DFT results

Crystal; Symmetry; Case; Theory; Remark; Result; measured
ScBr3 (scandium bromide); Pm-3m, no. 221; -; r2SCAN meta-GGA; without LO-TO splitting; top optical phonon 167 cm-1; -
GeSi3; R-3; +1% uniaxial strain along [0001], other dimensions held; DFT (PBEsol); -; "density of states within about 0.2 eV of the Fermi level 0.127 states/eV per atom; energy relative to the unstrained cell 0.947 meV/atom; uniaxial stress, positive in tension 1.646 GPa"; -
AlBNP; P3m1; -; HSE06 hybrid DFT; -; calculated band gap 2.15 eV; -
Rb2P3N3; Fmmm, no. 69; -; r²SCAN+D3(BJ); -; volume 24.3 Å³/atom; -
ilmenite-type MgTiO3; -; +3% biaxial strain in the (11-20) plane; r2SCAN meta-GGA; -; static permittivity 19.9; unstrained MgTiO3 (R-3): static permittivity = 16 (ceramic, at 1 MHz)
Si3C2; Cm, no. 8; +1.6% biaxial strain in the (001) plane; DFT (PBEsol); -; volume 12.0 Å³/atom; -
anti-ReO3 Cu3N; -; +2.4% biaxial strain in the (110) plane, other dimensions held; r2SCAN meta-GGA; without LO-TO splitting; top optical phonon 632 cm-1; Cu3N (cubic anti-ReO3, Pm-3m): highest zone-centre phonon = 629.1 cm⁻¹ (film, FTIR reflectivity and transmissivity)
Ni-Au-Cu compound Ni2AuCu; P4/mmm, no. 123; -; HSE06 hybrid DFT; doubtful; volume 13.5 Å³/atom; -